Crystal; Space group; System; Method; Remark; V/N [Å³/atom]; experiment
boron nitride (BN); P-6m2, No. 187; initially P-6m2; LDA; -; 8.7; BN (F-43m): volume 5.91 Å³/atom (diffraction)
AlGa5N6; P3m1; -; LDA; -; 10.9; -
RuNi2Si6; P-3m1, No. 164; -; LDA; -; 13.4; -
CaIn2Al2; Imm2; -; PET-OMat-S (machine-learned potential); doubtful: it relaxed to a cell whose proportions differ from the given one's by over 8%; 24.9; -
Ti3Co3GeSi2; P-62m, No. 189; (0001)-plane biaxial strain: -0.8%; MACE-MPA-0 (machine-learned potential); -; 13.2; -
Fe2SSe; P4mm; -; rev-vdW-DF2; -; 17.0; -
Ba6Ru2CoO12; Cm, No. 8; -; PBE+U; -; 15.8; -
GaB2As3; Imm2, No. 44; -; revPBE; -; 17.3; -